Computed values

Calculations on RbLi2I2Br (Pnma) with r2SCAN+rVV10 yield a density of 3.56 g/cm³, an energy relative to competing phases of 35 meV atom⁻¹ and an E_coh of 2.99 eV atom⁻¹.

Calculations on Rb₃CuO₂F₂ (Immm) with r2SCAN+rVV10 yield an average volume per atom of 19.5 Å3/atom.

Calculations on PaCoGe (P6₃mc) with DFT-r2SCAN yield a largest principal value of the r2SCAN BTE lattice thermal conductivity tensor at 300 K of 2.52 W/mK.

With DFT-r2SCAN, we obtain for Na2In2Bi2Sb5As (Pm) a lattice contribution to the thermal conductivity along a at 300 K (Boltzmann transport, r2SCAN functional) of 0.75 W/mK, a lattice contribution to the thermal conductivity along b at 300 K (Boltzmann transport, r2SCAN meta-GGA) of 1.68 W/mK, a c-axis κ_lat at 300 K from first-principles Boltzmann transport (r²SCAN) of 0.36 W/mK, a mean free path above which phonons carry half of the heat at 300 K (Boltzmann transport, r²SCAN) of 14.1 nm, a mean κ_lat at 300 K with no phonon–isotope scattering (r2SCAN phonon BTE) of 0.94 W/mK and a τ_4ph⁻¹/τ_tot⁻¹ for heat-carrying modes (r2SCAN-BTE, T = 300 K) of 15.5 %.

With HSE06+D3, we obtain for AlS (aluminum monosulfide) (R3̄m) an average volume per atom of 20.9 Å3/atom.

With r2SCANh, we obtain for Cs₂LuGaO₄ (Cmc2₁) a magnetic moment of 0.00 μB/atom.

Calculations on BaCa₆Pd₃O₁₂ (C2) with DFT-r2SCAN yield a formation energy of -2.26 eV atom⁻¹.

Calculations on the (010) ordered Mg₀.₂₅Cd₀.₂₅Zn₀.₅As surface (P2₁) with DFT-r2SCAN yield a surface energy γ of 0.59 J m-2.

Calculations on LiNi₂Al₄ (R3̄m) with DFT-PBEsol yield a formation energy of -0.48 eV atom⁻¹.

With DFT-r2SCAN, we obtain for perovskite rubidium copper trifluoride (I4/mcm) a formation energy of -2.38 eV atom⁻¹.

Calculations on Zr₆AuIn (F4₁32) with DFT-r2SCAN yield a rigidity modulus of 62 GPa and an E of 158 GPa.

Calculations on Na6PdSc2O7 (P-1) with the Bethe-Salpeter equation (on r2SCAN's bands) yield a Bethe-Salpeter binding energy Eb of the first singlet exciton of 2.218 eV, a singlet–triplet exchange splitting of the lowest exciton of 438.6 meV, an energy difference ΔE between the first non-dark singlet state and the lowest singlet state of 1522 meV and an energy of the first bright exciton relative to the lowest singlet exciton of 1699 meV.

Calculations on HgSiN (P-3m1) with r2SCAN+rVV10 yield a formation energy of -0.50 eV atom⁻¹.

Calculations on boron oxide-I with strained cells' stresses (r2SCAN) yield a longitudinal elastic constant supplied to AMSET of 118 GPa.

Calculations on InRhO₃ (R3̄) with DFT-r2SCAN yield an electronic dielectric constant of 7.00, a min ω_opt(Γ) of 137 1/cm, a top of the phonon spectrum at Γ with the LO–TO correction applied of 639 1/cm and a mean polar phonon frequency of 279 1/cm.

In experiments on Sr3Ti2O7 (I4/mmm), the static permittivity is 57.9 (Ruddlesden-Popper n=2, ceramic, 300 K, dielectric measurement). Calculations on Ruddlesden–Popper Sr3Ti2O7 (I4/mmm) with DFT-r2SCAN yield a static εr of 131.5.

With r2SCANh, we obtain for LiGa₂PS₂ (Cmc2₁) (remark: without LO-TO splitting) a highest-frequency Γ mode without LO–TO splitting of 411 1/cm.

With DFT-r2SCAN, we obtain for the (103) ZnPtO₂ surface (P4̄m2) a surface energy γ of 1.43 J m-2.

Calculations on Bi₂FeScO₆ (P2₁) with DFT-r2SCAN yield a largest site-resolved magnetic moment of 3.80 μ_B, a saturation magnetization of 0.00 T and a min(E_non-FM) − EFM of -51 meV per magnetic atom.

Calculations on the (112̄0) Cs₆CdTl₆Pb₆ surface (R3̄) with DFT-r2SCAN yield a surface energy γ of 0.15 J m-2.

With AMSET without the carriers' screening of phonons (r2SCAN's bands fitted to HSE06's, with spin-orbit coupling), we obtain for BaCu₂SnTe₂Se₂ (P3₁21) (temperature: 600, bands: hse06, carriers: electrons, doping: 19) an n-type Seebeck coefficient S (10¹⁹ cm⁻³, 600 K, AMSET) of -371 μV/K, a maximum n-type power factor at 600 K (AMSET) of 12.5 μW/(cm K²), a (S²σ)_max along the best-performing axis (n-type, T = 600 K, AMSET) of 14.5 μW/(cm K²), a best-to-worst-axis S²σ ratio at 600 K from AMSET, at the electron concentration that maximizes the best-axis S²σ of 1.7 and a zT_max (n-type, 600 K, assumed κ_lat) of 0.59.

With DFT-HSE06, we obtain for ThSb₂O₇ (Imma) a formation energy of -2.08 eV atom⁻¹.

Calculations on SnP₂O₇ (tin(IV) pyrophosphate) (P2₁2₁2₁) with DFT-HSE06 yield a formation energy of -2.12 eV atom⁻¹.

With DFT-r2SCAN, we obtain for the (111) MgCuP surface (F4̄3m) (remark: may be polar) a surface energy γ of 0.81 J m-2.